Computed values

[r²SCAN+D3(BJ)] C4H5N2O3P [P2_1/c, no. 14], at 4 gigapascals: atomic volume = 9 Å3/atom [expt.: C4H5N2O3P (P21/c) at ambient pressure: volume 10.90 Å³/atom (293 K, diffraction)]
[PBEsol+D3] C4H5IN2O [P-1, no. 2], at 8 gigapascals: mh* (harmonic average over directions) = 2.598 m0
[r²SCAN+D3(BJ)] Xe [P6_3/mmc, no. 194], at 2 gigapascals: effective mass of electrons = 0.33 m0
[B3LYP] CdHg2S2Se [Cmc2_1, no. 36], at 1.5 gigapascals: calculated lowest direct bandgap = 1.157 eV
[r²SCAN] Ti3SiB [Cmcm, no. 63], at 4 gigapascals: atomic volume = 14 Å3/atom
[r²SCAN] Pt4Pd5 [I4/mmm, no. 139], at 2 gigapascals: atomic volume = 15 Å3/atom
[r²SCAN] MoCuAl2 [P4/mmm, no. 123], biaxially strained by -1.2% in the (100) plane: electronic density of states near the Fermi level (within about 0.2 eV) = 0.621 states/eV per atom, avg. Fermi velocity vF = 3.429 10⁵ m/s, E_strained − E_unstrained = 2.337 meV atom⁻¹, mean in-plane normal stress in the tension-positive convention = -2.454 GPa
[SCAN+rVV10] ordered Na0.75Li0.25BC [P-6m2, no. 187]: formation energy from the elements = -0.2 eV atom⁻¹
[HSE06+BSE] La2Sc3LuO9 [P3m1, no. 156], in the La2Y3LuO9 lattice: refractive index at 589 nm including excitonic effects = 2.142
[DD-r²SCANH] ordered SrTe0.25Se0.75 [P4/mmm, no. 123]: calculated energy gap = 3.3 eV
[HSE06] Sn3Se4 [C2/m]: calculated energy gap = 0.0 eV
[HSE06+D3(BJ)] C3H6S [P2_1/c, no. 14] (remark: doubtful): effective mass of electrons = 3.93 m0